Calculated properties

formula & space group & system & measured & theory & volume per atom [Å³/atom] \\
\hline
AlCrHfRu & F-43m & ferromagnetic alignment & - & SCAN+rVV10 & 15.0 \\
Ti2SiSbTe2 & P-4m2 & - & - & r²SCAN+D3(BJ) & 20.2 \\
Cr$_5$Ir & P4/mmm & under biaxial strain of -3% in the (001) plane & - & MACE-MPA-0 (machine-learned potential) & 12.1 \\
Ag2CdZn3Ga2S8 & P1 & - & - & DFT (r2SCAN) & 21.2 \\
AsBiSb$_2$Sc$_4$ & P2/m & under 1.5 GPa pressure & - & DFT (r2SCAN) & 24.2 \\
1T-Se$_2$V & - & under 0.5 GPa pressure & - & r²SCAN+rVV10 & 20.3 \\
AsAuSe$_2$Y$_4$ & P2/m & uniaxial strain ε = -1.6% along [010] & - & DFT (PBEsol) & 23.6 \\
C$_{10}$H$_8$As$_3$O$_6$Ta & C2 & - & - & HSE06+D3 & 14.0 \\
Li$_{14}$Mn$_2$O$_9$ & P-3 & under biaxial strain of +3% in the (0001) plane & - & MACE-MPA-0+D3(BJ) (machine-learned potential) & 9.8 \\
BMg$_3$N$_3$ & P4/mmm & under biaxial strain of -2% in the (001) plane & unstrained BMg3N3 (P63/mmc): volume = 12.46 Å³/atom (diffraction) & MACE-MPA-0 (machine-learned potential) & 10.6 \\
AgGe$_2$Li & P-6m2 & - & - & HSE12 & 34.6 \\
C$_6$H$_8$B$_2$Te$_4$ & P-1 & under 1 GPa pressure & - & r²SCAN+D3(BJ) & 15.0 \\
ordered Sn$_{1.5}$Ge$_{3.5}$Pb & Cm & - & - & PET-OMAD-S (machine-learned potential) & 28.6 \\
C10H12N2O4 & P-1 & - & volume = 9.23 Å³/atom (294 K, diffraction) & rVV10 & 8.6 \\
Ba$_2$SnZn & Imm2 & - & - & DFT-LDA & 30.5 \\
HgNa$_2$S$_3$SeSi & Cm & - & - & DFT (PBEsol) & 23.0 \\
AsTa & I4$_1$md & - & - & DFT-LDA & 16.7 \\
GaSnBi & I4mm & +0.5% biaxial strain in the (100) plane & - & DFT (PBEsol) & 25.0 \\
C$_6$H$_{10}$F$_6$N$_2$Si & P2/c & under 2 GPa pressure & C6H10F6N2Si (P2/c) at ambient pressure: volume = 9.40 Å³/atom (100 K, diffraction) & HSE06+D3 & 8.6 \\
Ag$_3$GeS$_4$ & Pmn2$_1$ & uniaxial strain ε = +2% along [001] & - & DFT (PBEsol) & 21.6 \\
N$_2$Sr$_3$ & R-3c & - & - & DFT (PBEsol) & 22.1 \\
Zn3HgS2Se2 & R3m & - & - & SevenNet-0 (machine-learned potential) & 23.5 \\
AlNdSi$_2$ & P-3m1 & under biaxial strain of +0.8% in the (0001) plane & - & DFT (PBEsol) & 20.2 \\
NiPd$_5$ & P-62m & - & - & MACE-MPA-0 (machine-learned potential) & 14.9 \\
FeK$_2$Se$_2$ & Ibam & - & - & DFT (PBEsol) & 28.0 \\
Ru$_4$Sn$_6$Y & I-42m & - & - & DFT (r2SCAN) & 21.1 \\
InBiS2 & R-3m & - & - & MACE-MPA-0 (machine-learned potential) & 26.0 \\
BaMgSbH & P4/nmm & - & - & DFT (PBEsol) & 24.4 \\
trigonal BaSi2 & P-3m1 & -1.5% biaxial strain in the (11-20) plane & unstrained BaSi2 (P-3m1): volume = 25.20 Å³/atom (diffraction) & DFT (PBEsol) & 23.9 \\
In4NP2Sb & P3m1 & P3m1 order with 40% unlike pairs & - & MACE-MPA-0 (machine-learned potential) & 25.7 \\
ordered Hf$_{0.5}$Ti$_{1.5}$CN & R-3m & - & - & OFR2 & 10.3 \\
C$_2$N$_4$Si & Pn-3m & - & - & B1WC & 20.9 \\